{"formula": "Ag4AuIn5Sn2", "sg": "Cm", "xc": "PBE", "atomic volume [Å3/atom]": 23.2}
{"formula": "LaBiAl2O6", "sg": "P4/mmm", "xc": "MACE-MPA-0 (machine-learned potential)", "atomic volume [Å3/atom]": 11.1}
{"formula": "SnSiS4", "sg": "P-4m2", "xc": "LDA", "atomic volume [Å3/atom]": 21.7}
{"formula": "Co2NiSi6", "sg": "P-3m1", "xc": "PBEsol", "atomic volume [Å3/atom]": 12.6}
{"formula": "weberite-type La3TaO7", "sg": "Cmcm", "xc": "PBEsol", "atomic volume [Å3/atom]": 14.7}
{"formula": "Cd2Mg2SSe5Zn2", "sg": "P3m1", "xc": "PET-OMAD-S (machine-learned potential)", "atomic volume [Å3/atom]": 24.9}
{"formula": "lautite (AsCuS)", "experiment": "volume 19.35 Å³/atom (298 K, diffraction)", "xc": "PET-OMAD-S (machine-learned potential)", "atomic volume [Å3/atom]": 18.9}
{"formula": "delafossite CuInO2", "experiment": "volume 13.60 Å³/atom (diffraction)", "xc": "PET-MAD-S 1.6 (machine-learned potential)", "atomic volume [Å3/atom]": 13.7}
{"formula": "C", "sg": "Fmmm", "experiment": "volume 8.74 Å³/atom (diffraction)", "xc": "optB88-vdW", "atomic volume [Å3/atom]": 8.9}
{"formula": "TlBiTe2", "sg": "R-3m", "xc": "PBE", "atomic volume [Å3/atom]": 36.3}
{"formula": "Mo2Ta", "sg": "Fmmm", "xc": "PBEsol", "atomic volume [Å3/atom]": 16.0}
{"formula": "Ag2Bi2TeSCl4", "sg": "Amm2", "xc": "PBEsol", "atomic volume [Å3/atom]": 25.5}